First-principles data

Q: What does RPBE give for LiRhO₂ (lithium rhodium oxide) (space group No. 166)?
A: The calculated band gap is 0.84 eV.

Experiment gives unstrained CdGa2Se4 (I-4) a band gap of 2.43 eV.
Q: What does HSE06@PBE give for defect chalcopyrite cadmium gallium selenide (under biaxial strain of -1.5% in the (001) plane)?
A: The calculated band gap is 2.10 eV.

Task: estimate the r²SCAN result for CNTi₂ (space group No. 166) (+4.5% [0001]/[112̄0] shear strain).
Answer: calculated band gap 0.00 eV

Q: What does HSE give for Hf₄Sn₃Ge (hafnium tin germanide) (space group No. 215)?
A: The calculated band gap is 0.32 eV.

Task: estimate the GGA-PBE result for boron phosphate (space group No. 1).
Answer: calculated band gap 5.58 eV

Task: estimate the GGA-PBE result for RuFeGa2 (space group P4/mmm) (at 6 GPa).
Answer: calculated band gap 0.00 eV

In experiments on unstrained SiC (2H, P63mc), the band gap is 3.3 eV.
Task: estimate the BLYP result for 2H-SiC (space group P63mc) (+0.75% shear strain between [1-100] and [0001]).
Answer: calculated band gap 2.70 eV

Q: What does PBE0@PBE give for GeN₂OSi (space group No. 9) (under biaxial strain of +1.5% in the (001) plane)?
A: The calculated band gap is 5.69 eV.